Computed values

PET-OMat-S (machine-learned potential) gives Au2In2SnSb (R3m) an enthalpy of formation of -0.16 eV per atom.
LDA gives AuSiP2 (P-4m2) (remark: without LO-TO splitting) a top zone-centre optical mode of 497 cm⁻¹.
PBEsol gives Y2PdTe (R3m) an intrinsic resistivity at 300 K of 80.2 μΩ cm.
r2SCAN+rVV10 predicts that Sn3O4 (P21/c) (+1.2% biaxial strain in the (100) plane) has a calculated Eg of 2.15 eV. As measured, Sn3O4 (P21/c) has a band gap of 2.46 eV (powder, nanostructure, UV-vis diffuse reflectance).
r2SCAN gives In2Al2As3Bi (Pmm2) a lowest zone-center optical phonon frequency (negative if imaginary) of 34.22 cm⁻¹, a Tr(κL)/3 at room temperature of 9.942 W/m·K and a mean phonon thermal conductivity κph at room temperature, excluding phonon-isotope scattering of 9.952 W/m·K.
B1WC predicts that ordered AlP0.8Sb0.2 (I-4) (-4.5% (001) biaxial strain) has a calculated minimum vertical band gap of 1.946 eV.
HISS predicts that ordered SnSe0.75Te0.25 (R-3m) (+0.75% (0001) biaxial strain) has a strain energy of 0.778 meV per atom and a mean in-plane stress σ∥ (positive = tensile) of 0.446 GPa.
DD-RSH-CAM predicts that ordered In0.25Ga0.5Al0.25As (I-4) has a calculated minimum vertical band gap of 1.440 eV.
r2SCAN gives Y4AsS3 (I4/mmm) a DOS within ~0.2 eV of EF of 0.393 states/eV per atom.
LDA predicts that GaAlPBi (P3m1) (fixed GaAlPSb cell) has a DOS within ~0.2 eV of EF of 0.139 states/eV per atom.
PBEsol gives Cd2MgSeTe2 (Imm2) a transverse sound velocity vt of the polycrystalline aggregate of 1.644 km/s and a Debye temperature ΘD from the average sound velocity of 174.3 K.
r2SCAN gives Nb2MoIn9 (Fmmm) an enthalpy of formation of 0.06 eV per atom.